{"formula": "aluminum orthotantalate", "sg": "No. 12", "xc": "HSE", "calculated minimum direct band gap [eV]": 6.11}
{"formula": "ordered K₀.₅Na₀.₅ZnAs", "sg": "No. 164", "xc": "HSE", "calculated minimum direct band gap [eV]": 1.21}
{"formula": "ordered TeI₀.₅Br₀.₅", "sg": "No. 12", "xc": "HSE06+D3", "calculated minimum direct band gap [eV]": 1.46, "calculated density [g/cm3]": 5.82}
{"formula": "InSbBr₆", "sg": "No. 5", "xc": "HSE", "calculated minimum direct band gap [eV]": 3.31}
{"formula": "T-La2CuO4", "sg": "I4/mmm", "xc": "r²SCAN+rVV10", "calculated minimum direct band gap [eV]": 0.98}
{"formula": "Li₄WO₅", "sg": "No. 79", "xc": "HSE", "calculated minimum direct band gap [eV]": 5.03, "calculated density [g/cm3]": 5.43, "measured": "Li4WO5 (P-1): optical gap 4.12 eV (powder, absorption onset in UV-Vis diffuse reflectance)"}
{"formula": "Sn₃IrPO₄", "sg": "No. 146", "xc": "HSE", "calculated minimum direct band gap [eV]": 2.00}
{"formula": "ThAgPO", "sg": "No. 129", "xc": "HSE", "calculated minimum direct band gap [eV]": 0.73}
{"formula": "ordered In₀.₂₅Al₀.₇₅Sb", "sg": "No. 121", "xc": "HSE", "calculated minimum direct band gap [eV]": 1.78, "calculated band-gap energy (incl. SOC) [eV]": 1.40}
{"formula": "Ca₃GeO", "sg": "No. 20", "xc": "HSE", "calculated minimum direct band gap [eV]": 1.01, "calculated density [g/cm3]": 3.26, "energy above the lowest-energy combination of other phases [meV atom⁻¹]": 21, "measured": "Ca3GeO (Imma): optical gap 0.8 eV (from a Tauc plot for a direct gap, at room temperature, by diffuse reflectance, on a pressed powder)"}
{"formula": "Na₂BaH₃I", "sg": "No. 107", "xc": "HSE", "calculated minimum direct band gap [eV]": 4.11}
{"formula": "ordered W₀.₅Mo₀.₅O₃", "sg": "No. 4", "xc": "r²SCAN+rVV10", "calculated minimum direct band gap [eV]": 2.41}
{"formula": "Na2Ca(CO3)2", "sg": "R-3", "xc": "HSE", "calculated minimum direct band gap [eV]": 6.92}
{"formula": "NbSe₂I₂", "sg": "No. 2", "xc": "HSE", "calculated minimum direct band gap [eV]": 1.84}
{"formula": "In(SH)S", "sg": "No. 160", "xc": "r²SCAN", "calculated minimum direct band gap [eV]": 2.61}
{"formula": "HgSi₆O₁₂", "sg": "No. 148", "xc": "HSE", "calculated minimum direct band gap [eV]": 5.74}
{"formula": "lead metatantalate", "sg": "No. 162", "xc": "HSE", "calculated minimum direct band gap [eV]": 4.50, "calculated density [g/cm3]": 8.38, "energy above the lowest-energy combination of other phases [meV atom⁻¹]": 14}
{"formula": "LaScH₆", "sg": "No. 148", "xc": "r²SCANh", "calculated minimum direct band gap [eV]": 1.78, "calculated density [g/cm3]": 4.01}
{"formula": "barium hydride bromide", "sg": "No. 129", "xc": "HSE", "calculated minimum direct band gap [eV]": 4.10}
{"formula": "CrSI", "sg": "No. 131", "xc": "HSE", "calculated minimum direct band gap [eV]": 0.94}
{"formula": "ordered Sn₀.₅Ge₀.₅ClF", "sg": "No. 4", "xc": "HSE", "calculated minimum direct band gap [eV]": 4.53}
{"formula": "ordered Na₀.₂₅Li₀.₇₅F", "sg": "No. 166", "xc": "r²SCAN", "calculated minimum direct band gap [eV]": 8.69}
{"formula": "trigermanium tetranitride", "sg": "No. 220", "xc": "GGA-PBEsol", "calculated minimum direct band gap [eV]": 1.88}
{"formula": "CaGe₃HCl₅", "sg": "No. 156", "xc": "vdW-DF-cx", "calculated minimum direct band gap [eV]": 0.96}